Mg3BN3 (space group P4/mmm) | r²SCAN | field gradient Vzz (B): -3.74 ×10²¹ V/m² | field gradient's asymmetry (B): 0.00 | quadrupole coupling size (B): 3.67 MHz | highest NQR line (B): 1.84 MHz
Sr-Y-Au compound SrYAu (space group P4/nmm) | r²SCAN | field gradient Vzz (Sr): -3.15 ×10²¹ V/m² | field gradient's asymmetry (Sr): 0.00 | quadrupole coupling size (Sr): 23.3 MHz | highest NQR line (Sr): 3.88 MHz | field gradient Vzz (Y): 2.35 ×10²¹ V/m² | field gradient's asymmetry (Y): 0.00
BaCeAuTeSe2 (space group Cmcm) | r2SCAN+rVV10 | field gradient Vzz (Se): 20.1 ×10²¹ V/m² | field gradient's asymmetry (Se): 0.08
AgCu2TaSe4 (silver copper tantalum selenide) (space group P-42m) | r2SCAN+rVV10 | field gradient Vzz (Ag): -5.05 ×10²¹ V/m² | field gradient's asymmetry (Ag): 0.00 | field gradient Vzz (Cu): -1.43 ×10²¹ V/m² | field gradient's asymmetry (Cu): 0.26 | quadrupole coupling size (Cu): 7.62 MHz | highest NQR line (Cu): 3.85 MHz
BaLaAgTeS2 (space group Cmcm) | r2SCAN+rVV10 | field gradient Vzz (S): 5.54 ×10²¹ V/m² | field gradient's asymmetry (S): 0.17 | quadrupole coupling size (S): 9.29 MHz | highest NQR line (S): 4.67 MHz
SrBi2ZrO6 (strontium bismuth zirconium oxide) (space group R3) | r²SCAN | field gradient Vzz (Sr): 7.32 ×10²¹ V/m² | field gradient's asymmetry (Sr): 0.00 | quadrupole coupling size (Sr): 54.0 MHz | highest NQR line (Sr): 9.00 MHz | field gradient Vzz (Zr): 6.78 ×10²¹ V/m² | field gradient's asymmetry (Zr): 0.00
Li2SrCu2As2 (lithium strontium copper arsenide) (space group R-3m) | r²SCAN | field gradient Vzz (Li): 0.00 ×10²¹ V/m² | field gradient Vzz (Sr): -1.75 ×10²¹ V/m² | field gradient's asymmetry (Sr): 0.00 | quadrupole coupling size (Sr): 12.9 MHz | highest NQR line (Sr): 2.15 MHz | field gradient Vzz (Cu): 8.91 ×10²¹ V/m²
Lu2AlSi2 (space group Immm) | r²SCAN | field gradient Vzz (Lu): -3.88 ×10²¹ V/m² | field gradient's asymmetry (Lu): 0.19 | quadrupole coupling size (Lu): 328 MHz | highest NQR line (Lu): 69.9 MHz | field gradient Vzz (Al): -1.60 ×10²¹ V/m² | field gradient's asymmetry (Al): 0.59
DyMn2 (space group Fd-3m) | r²SCAN | field gradient Vzz (Mn): -2.04 ×10²¹ V/m² | field gradient's asymmetry (Mn): 0.95 | quadrupole coupling size (Mn): 16.3 MHz | highest NQR line (Mn): 4.34 MHz
Sr2CeTa2N6 (strontium cerium tantalum nitride) (space group I4/mmm) | r²SCAN | field gradient Vzz (Ta): 27.2 ×10²¹ V/m² | field gradient's asymmetry (Ta): 0.00 | quadrupole coupling size (Ta): 2086 MHz | highest NQR line (Ta): 447 MHz
La-Co-In-Ga compound La2CoInGa (space group P4/mmm) | r²SCAN | field gradient Vzz (Ga): -20.7 ×10²¹ V/m² | field gradient's asymmetry (Ga): 0.00 | quadrupole coupling size (Ga): 85.7 MHz | highest NQR line (Ga): 42.8 MHz
Ni-Cu-Zn compound Ni2CuZn5 (space group I4/mmm) | r²SCAN | field gradient Vzz (Ni): -1.20 ×10²¹ V/m² | field gradient's asymmetry (Ni): 0.06 | quadrupole coupling size (Ni): 4.69 MHz | highest NQR line (Ni): 2.34 MHz | field gradient Vzz (Cu): 3.11 ×10²¹ V/m² | field gradient's asymmetry (Cu): 0.00
Mg-Ag-Zn compound Mg2Ag5Zn5 (space group C2/m) | r²SCAN | field gradient Vzz (Mg): 0.25 ×10²¹ V/m² | field gradient's asymmetry (Mg): 0.23 | quadrupole coupling size (Mg): 1.18 MHz | highest NQR line (Mg): 0.350 MHz
NiCoVS4 (nickel cobalt vanadium sulfide) (space group Imma) | r²SCAN | field gradient Vzz (Ni): -0.67 ×10²¹ V/m² | field gradient's asymmetry (Ni): 0.20 | quadrupole coupling size (Ni): 2.64 MHz | highest NQR line (Ni): 1.33 MHz | field gradient Vzz (Co): -2.26 ×10²¹ V/m² | field gradient's asymmetry (Co): 0.79
Ni21B6Sb2 (space group Fm-3m) | r²SCAN | field gradient Vzz (B): 0.30 ×10²¹ V/m² | field gradient's asymmetry (B): 0.00 | quadrupole coupling size (B): 0.297 MHz | highest NQR line (B): 0.148 MHz | field gradient Vzz (Sb): 0.00 ×10²¹ V/m²
Sr4Sb2S (space group Cmce) | r2SCAN+rVV10 | field gradient Vzz (Sb): -7.67 ×10²¹ V/m² | field gradient's asymmetry (Sb): 0.63 | quadrupole coupling size (Sb): 101 MHz | highest NQR line (Sb): 28.3 MHz | field gradient Vzz (S): 3.59 ×10²¹ V/m² | field gradient's asymmetry (S): 0.57
RbHg2UI6 (space group R-3) | r2SCAN+U | field gradient Vzz (Rb): 0.45 ×10²¹ V/m² | field gradient's asymmetry (Rb): 0.01 | quadrupole coupling size (Rb): 1.45 MHz | highest NQR line (Rb): 0.724 MHz | field gradient Vzz (I): 19.4 ×10²¹ V/m² | field gradient's asymmetry (I): 0.04
NaNpTe2O8 (space group P-1) | r²SCAN | field gradient Vzz (Na): -1.48 ×10²¹ V/m² | field gradient's asymmetry (Na): 0.67 | quadrupole coupling size (Na): 3.71 MHz | highest NQR line (Na): 1.99 MHz | field gradient Vzz (Np): 121 ×10²¹ V/m² | field gradient's asymmetry (Np): 0.10
ScMgZrAg (space group P4mm) | r²SCAN | field gradient Vzz (Ag): -3.84 ×10²¹ V/m² | field gradient's asymmetry (Ag): 0.00
Li3VO4 (lithium vanadium oxide) (space group Pnma) | r²SCAN | field gradient Vzz (V): 0.51 ×10²¹ V/m² | field gradient's asymmetry (V): 0.80 | quadrupole coupling size (V): 0.637 MHz | highest NQR line (V): 0.127 MHz; vs observed: Li3VO4 (Pmn21): quadrupole coupling 1.44 MHz (for V, for ⁵¹V, at room temperature, by nuclear magnetic resonance, on a single crystal)
Ni3Ru2Ir4 (space group C2/m) | r²SCAN | field gradient Vzz (Ru): 2.94 ×10²¹ V/m² | field gradient's asymmetry (Ru): 0.98 | quadrupole coupling size (Ru): 32.7 MHz | highest NQR line (Ru): 8.69 MHz
BiScSe3 (bismuth scandium selenide) (space group R3m) | r2SCAN+rVV10 | field gradient Vzz (Sc): 1.11 ×10²¹ V/m² | field gradient's asymmetry (Sc): 0.00 | quadrupole coupling size (Sc): 5.91 MHz | highest NQR line (Sc): 1.27 MHz | field gradient Vzz (Bi): 0.178 ×10²¹ V/m² | field gradient's asymmetry (Bi): 0.00
Ti5Ga2As (space group Amm2) | r²SCAN | field gradient Vzz (As): 6.90 ×10²¹ V/m² | field gradient's asymmetry (As): 0.71 | quadrupole coupling size (As): 51.9 MHz | highest NQR line (As): 28.0 MHz
Na2SnTeO6 (space group P-31c) | r²SCAN | field gradient Vzz (Na): 0.50 ×10²¹ V/m² | field gradient's asymmetry (Na): 0.00 | quadrupole coupling size (Na): 1.26 MHz | highest NQR line (Na): 0.629 MHz | field gradient Vzz (Sn): 4.85 ×10²¹ V/m² | field gradient's asymmetry (Sn): 0.00